Calculated properties

1. MgCdCl4, sheet, +1% uniaxial strain in its plane, at right angles to a shortest lattice vector: PET-OMAD-S+D3(BJ) (machine-learned potential) (remark: without LO-TO splitting) top zone-centre optical mode 325 cm^-1
2. WSiC2 [P3m1]: MACE-MPA-0 (machine-learned potential) (remark: without LO-TO splitting) top zone-centre optical mode 741 cm^-1
3. TiGeO4 [Cmmm]: DFT-PBE (remark: without LO-TO splitting) top zone-centre optical mode 772 cm^-1
4. titanium monosilicide (TiSi) [Cmmm, #65], ε = +1.6% along [001], all other strain components zero: PET-MAD-S 1.6 (machine-learned potential) (remark: without LO-TO splitting) top zone-centre optical mode 346 cm^-1
5. Fe₂Ni [C2/m, #12]: MEAM (force field) (remark: without LO-TO splitting) top zone-centre optical mode 274 cm^-1
6. Cr2Tl [I4/mmm], +1.5% biaxial strain in the (001) plane: DFT-PBEsol (remark: without LO-TO splitting) top zone-centre optical mode 322 cm^-1
7. PSN (Pb₂ScNbO₆) [P4/mmm, #123]: SevenNet-0+D3(BJ) (machine-learned potential) (remark: without LO-TO splitting) top zone-centre optical mode 735 cm^-1
8. strontium disilicide (SrSi₂) [P6/mmm, #191]: PBE+D3(BJ) (remark: without LO-TO splitting) top zone-centre optical mode 424 cm^-1
9. Pt₃N [P6₃22, #182]: PET-OMat-S (machine-learned potential) (remark: without LO-TO splitting) top zone-centre optical mode 368 cm^-1
10. Co₆Al₂C [P4/mmm, #123]: MACE-MPA-0 (machine-learned potential) (remark: without LO-TO splitting) top zone-centre optical mode 612 cm^-1
11. InGa₃As₄ [Amm2, #38], +4.5% (001) biaxial strain, out-of-plane dimension fixed: DFT-PBEsol (remark: without LO-TO splitting) top zone-centre optical mode 224 cm^-1
12. HfZrTi₂N₄ [Pmmm, #47], +0.8% (010) biaxial strain: DFT-r2SCAN (remark: without LO-TO splitting) top zone-centre optical mode 595 cm^-1
13. Al₄TeSeS₂ [P3m1, #156], +1.5% (0001) biaxial strain: SevenNet-l3i5+D3(BJ) (machine-learned potential) (remark: without LO-TO splitting) top zone-centre optical mode 512 cm^-1
14. orthorhombic barium titanium oxide: DFT-PBEsol (remark: without LO-TO splitting) top zone-centre optical mode 521 cm^-1; vs observed: highest zone-centre phonon 532 cm⁻¹ (Raman scattering)
15. WNbCo₆ [P4/mmm, #123]: PET-OMat-S (machine-learned potential) (remark: without LO-TO splitting) top zone-centre optical mode 252 cm^-1
16. Ga₄Al₂P₃N₃ [Pm, #6]: PET-OMat-S (machine-learned potential) (remark: without LO-TO splitting) top zone-centre optical mode 660 cm^-1
17. cubic caesium iodide: LAK (remark: without LO-TO splitting) top zone-centre optical mode 61 cm^-1; vs observed: highest zone-centre phonon 63.7 cm⁻¹ (give or take 1.7)
18. Ta₃Nb₂Ru₅ [P4/mmm, #123]: PET-MAD-S 1.6 (machine-learned potential) (remark: doubtful: it relaxed to a cell whose proportions differ from the given one's by over 8%; without LO-TO splitting) top zone-centre optical mode 197 cm^-1
19. LiAg [Pm3̄m, #221], same cell size and shape as MgAg: DFT-PBE (remark: without LO-TO splitting) top zone-centre optical mode 247 cm^-1
20. GaSbSe3, sheet: SevenNet-l3i5 (machine-learned potential) (remark: without LO-TO splitting) top zone-centre optical mode 225 cm^-1
21. zinc monoselenide (ZnSe), same cell size and shape as ZnS: PET-MAD-S 1.6 (machine-learned potential) (remark: without LO-TO splitting) top zone-centre optical mode 266 cm^-1; vs observed: unstrained ZnSe (zinc blende, F-43m): highest zone-centre phonon 205 cm⁻¹ (powder, 300 K, Raman scattering)
22. CaPbZr₂O₆ [P4/mmm, #123]: SevenNet-0+D3(BJ) (machine-learned potential) (remark: without LO-TO splitting) top zone-centre optical mode 832 cm^-1
23. NaNbS₂ [P6₃/mmc, #194]: DFT-PBEsol (remark: without LO-TO splitting) top zone-centre optical mode 420 cm^-1
24. Ba₃Mg₂Hf₃As₁₀ [Amm2, #38]: PET-OMat-S (machine-learned potential) (remark: without LO-TO splitting) top zone-centre optical mode 284 cm^-1